Computed values

- BaRh3Zn2 (space group P6/mmm): PET-OMat-S (machine-learned potential) volume per atom 18.7 Å³ per atom
- LiRh4GaO8 (space group F-43m), neutral Ga-on-Li antisite, 56-atom cell: HSE06 theoretical maximum gap around the Fermi energy 2.219 eV, theoretical gap between the highest occupied and lowest unoccupied levels 0.000 eV
- ordered TlTe0.5S1.5 (space group No. 62), Zn atom occupying a Tl lattice site (Zn_Tl), substituted fraction x = 1/8: HSE06 theoretical maximum gap around the Fermi energy 0.511 eV, theoretical gap between the highest occupied and lowest unoccupied levels 0.000 eV [expt.: undoped TlTe0.5S1.5 (Pnma): smallest direct gap = 1.61 eV (UV/Vis/NIR absorption)]
- USeTe (110) surface (space group No. 62), 5.5 Å thick film: PBEsol avg. NN distance rNN 2.824 angstrom, distance between the top and bottom atomic planes of the slab 4.664 angstrom, smallest interatomic separation 2.708 angstrom